Simulation summary

compound; symmetry; system; functional; volume [Å³ per atom]; measured
Br2 F1 La1; P6_3/mmc, #194; -; HSE06+D3; 27.4; -
Cu2 Ge1 S2 Te2 Zn1; Fmm2, #42; at p = 4 GPa; HSE06; 21.6; -
Hf2 Se1 Si2 Te1; P4mm, #99; -; r2SCAN-L; 20.8; -
Cs2NaInBr6; Fm-3m; -; PET-OMat-S (machine-learned potential); 36.7; -
Ag1 Au1 Hf8 Rh2; I4/mmm, #139; -2% (110) biaxial strain; HSE06; 19.3; -
B1 Ga1 In2 P4; Pmm2, #25; -; r2SCAN+D4; 20.2; -
2H-barium nickel trioxide; -; uniaxial strain ∥ [0001]: -1%; PBEsol; 12.8; unstrained BaNiO3 (P63/mmc): volume = 13.20 Å³/atom (diffraction)
Al1 Cu2 Ru1; F-43m, #216; -; HSEsol; 12.3; -